Q: What does DFT (PBE) give for GaN2Y (space group R-3m) (remark: without LO-TO splitting)?
A: The highest phonon wavenumber at q = 0 (without LO–TO splitting) is 568 cm-1.

Task: estimate the DFT (PBE) result for Al2LuO6Y (space group I-42m) (5 GPa) (remark: without LO-TO splitting).
Answer: highest phonon wavenumber at q = 0 (without LO–TO splitting) 804 cm-1

Measurements on unstrained Zr0.5Ti0.5O2 (zirconium titanate, Zr/Ti disordered, Pbcn) find a highest zone-centre phonon of 790 cm⁻¹ (powder, Raman spectroscopy).
Task: estimate the DFT (PBE) result for ordered Zr0.5Ti0.5O2 (space group P2_12_12) (ε_biax = -1.5% in the (010) plane) (remark: without LO-TO splitting).
Answer: highest phonon wavenumber at q = 0 (without LO–TO splitting) 778 cm-1

Task: estimate the PET-MAD-S 1.6 (machine-learned potential) result for AlB2-type B2Zr (ε_biax = -2.4% in the (0001) plane) (remark: without LO-TO splitting).
Answer: highest phonon wavenumber at q = 0 (without LO–TO splitting) 748 cm-1

Q: What does PET-OMat-S (machine-learned potential) give for IrTe2 (space group Pnnm) (remark: without LO-TO splitting)?
A: The highest phonon wavenumber at q = 0 (without LO–TO splitting) is 191 cm-1.

Task: estimate the MACE-MPA-0+D3(BJ) (machine-learned potential) result for As2In4NP (space group I-4) (remark: without LO-TO splitting).
Answer: highest phonon wavenumber at q = 0 (without LO–TO splitting) 446 cm-1

Task: estimate the SevenNet-l3i5 (machine-learned potential) result for MoN3Nb2 (space group C2/m) (remark: doubtful: it relaxed to a cell whose proportions differ from the given one's by over 8%; without LO-TO splitting).
Answer: highest phonon wavenumber at q = 0 (without LO–TO splitting) 581 cm-1

Q: What does DFT (PBE) give for CdMg2S5Sn2 (space group I4/mmm) (remark: without LO-TO splitting)?
A: The highest phonon wavenumber at q = 0 (without LO–TO splitting) is 293 cm-1.

As measured, TeZn (zinc blende, F-43m) has a highest zone-centre phonon of 177 cm⁻¹ (single crystal, 300 K, off-resonance Raman).
Task: estimate the DFT (PBEsol) result for TeZn (space group P6_3mc) (remark: without LO-TO splitting).
Answer: highest phonon wavenumber at q = 0 (without LO–TO splitting) 196 cm-1

Q: What does SevenNet-0 (machine-learned potential) give for Cu5O6Pb2 (space group P-31m) (remark: without LO-TO splitting)?
A: The highest phonon wavenumber at q = 0 (without LO–TO splitting) is 513 cm-1.

Task: estimate the optB88-vdW result for ordered CdS0.5Se0.25Te0.25 (space group P4mm) (remark: without LO-TO splitting).
Answer: highest phonon wavenumber at q = 0 (without LO–TO splitting) 255 cm-1

Q: What does MACE-MPA-0 (machine-learned potential) give for B2O6ZnZr (space group R-3) (remark: without LO-TO splitting)?
A: The highest phonon wavenumber at q = 0 (without LO–TO splitting) is 1165 cm-1.

In the lab, unstrained InAs (zinc blende, F-43m) shows a highest zone-centre phonon of 218.7 cm⁻¹ (300 K, micro-Raman backscattering).
Task: estimate the PET-MAD-S 1.6+D3(BJ) (machine-learned potential) result for zinc-blende InAs (space group F-43m) (+2% uniaxial strain along [111], other dimensions held) (remark: without LO-TO splitting).
Answer: highest phonon wavenumber at q = 0 (without LO–TO splitting) 206 cm-1

Task: estimate the RPBE result for RuSn2 (space group P4_2/mnm) (remark: without LO-TO splitting).
Answer: highest phonon wavenumber at q = 0 (without LO–TO splitting) 236 cm-1

Task: estimate the SevenNet-l3i5 (machine-learned potential) result for B2 MoTa (ε_biax = +0.5% in the (111) plane) (remark: without LO-TO splitting).
Answer: highest phonon wavenumber at q = 0 (without LO–TO splitting) 160 cm-1

Task: estimate the SevenNet-0+D3(BJ) (machine-learned potential) result for ordered HgCl0.5I0.5 (space group I4mm) (uniaxial strain ε = +3% along [110]) (remark: without LO-TO splitting).
Answer: highest phonon wavenumber at q = 0 (without LO–TO splitting) 234 cm-1

Task: estimate the PBE+D3(BJ) result for MgZnCl4 (space group P2/m) (on the lattice of CdZnCl4) (remark: without LO-TO splitting).
Answer: highest phonon wavenumber at q = 0 (without LO–TO splitting) 308 cm-1

Q: What does DFT-LDA give for TeSe3 (space group P4/mmm) (remark: without LO-TO splitting)?
A: The highest phonon wavenumber at q = 0 (without LO–TO splitting) is 173 cm-1.

When NiSi (Pnma) is measured, the highest zone-centre phonon is 398 cm⁻¹ (film, Raman scattering at room temperature).
Task: estimate the PET-OMat-S (machine-learned potential) result for NiSi (space group Pmmn) (+1.5% biaxial strain in the (001) plane, other dimensions held) (remark: without LO-TO splitting).
Answer: highest phonon wavenumber at q = 0 (without LO–TO splitting) 400 cm-1

Task: estimate the SevenNet-0 (machine-learned potential) result for ordered BaZr0.5Ti0.5O3 (space group P4/mmm) (remark: without LO-TO splitting).
Answer: highest phonon wavenumber at q = 0 (without LO–TO splitting) 725 cm-1

Q: What does PET-OMAD-S (machine-learned potential) give for O5TiW (space group Pmm2) (remark: without LO-TO splitting)?
A: The highest phonon wavenumber at q = 0 (without LO–TO splitting) is 953 cm-1.

Measurements on Ge0.25Si0.75 (diamond-type random alloy, Fd-3m) find a highest zone-centre phonon of 502 cm⁻¹ (film, 300 K, Raman scattering).
Q: What does DFT (PBEsol) give for ordered Ge0.25Si0.75 (space group Pmc2_1) (applied [001]–[100] shear of +2.25%) (remark: without LO-TO splitting)?
A: The highest phonon wavenumber at q = 0 (without LO–TO splitting) is 487 cm-1.

Task: estimate the DFT (PBEsol) result for ordered AlSb0.25As0.75 (space group P-43m) (ε_biax = -0.75% in the (001) plane) (remark: without LO-TO splitting).
Answer: highest phonon wavenumber at q = 0 (without LO–TO splitting) 384 cm-1

Q: What does PET-OMat-S (machine-learned potential) give for ordered Ga0.5Al0.5P (space group P3m1) (remark: without LO-TO splitting)?
A: The highest phonon wavenumber at q = 0 (without LO–TO splitting) is 425 cm-1.

Q: What does MACE-MPA-0 (machine-learned potential) give for N4NbTi2V (space group R3m) (remark: without LO-TO splitting)?
A: The highest phonon wavenumber at q = 0 (without LO–TO splitting) is 554 cm-1.

Q: What does MACE-MPA-0+D3(BJ) (machine-learned potential) give for AgCl2Li (space group R-3m) (uniaxial strain ε = +1% along [0001]) (remark: without LO-TO splitting)?
A: The highest phonon wavenumber at q = 0 (without LO–TO splitting) is 291 cm-1.

Task: estimate the PET-MAD-S 1.6+D3(BJ) (machine-learned potential) result for ordered MgS0.5Se0.5 (space group P-4m2) (remark: without LO-TO splitting).
Answer: highest phonon wavenumber at q = 0 (without LO–TO splitting) 337 cm-1

Q: What does SevenNet-0 (machine-learned potential) give for CInLaNb (space group P6_3mc) (remark: without LO-TO splitting)?
A: The highest phonon wavenumber at q = 0 (without LO–TO splitting) is 474 cm-1.

Q: What does PET-OMAD-S (machine-learned potential) give for N5Nb2RuZr2 (space group R3m) (remark: without LO-TO splitting)?
A: The highest phonon wavenumber at q = 0 (without LO–TO splitting) is 626 cm-1.

Task: estimate the rigid-ion Morse (force field) result for Co3MgO4 (space group Amm2) (remark: not the ground state; without LO-TO splitting).
Answer: highest phonon wavenumber at q = 0 (without LO–TO splitting) 666 cm-1

Task: estimate the r2SCAN meta-GGA result for B2 GaRu (remark: without LO-TO splitting).
Answer: highest phonon wavenumber at q = 0 (without LO–TO splitting) 219 cm-1

Q: What does DFT (PBEsol) give for Sn2Ge3SiN8 (space group Cm) (+0.5% biaxial strain in the (001) plane) (remark: without LO-TO splitting)?
A: The highest phonon wavenumber at q = 0 (without LO–TO splitting) is 852 cm-1.